DFT results

Compound	Symmetry	System	Theory	Result	measured
Mn3Sn	P63/mmc	spins ferromagnetic	LDA+SOC	density of states within about 0.2 eV of the Fermi level 1.476 states/eV per atom; largest spin moment on one atom 1.431 μB	Mn3Sn (P63/mmc): ordered moment 3 μB (for Mn, by neutron diffraction)
ordered Sn₀.₅Ge₀.₅O₂	Cmmm, No. 65	-	HSE06	theoretical smallest direct gap 2.022 eV	-
Sn₄GeSi₇	Pm, No. 6	-1% biaxial strain parallel to (001)	PBEsol	longest distance from Ge to its first shell of neighbours 2.634 Å; strain normal to the (001) plane 0.448 %	-
molybdenum disulphide	-	sheet	PBE	electron affinity 4.33 eV	-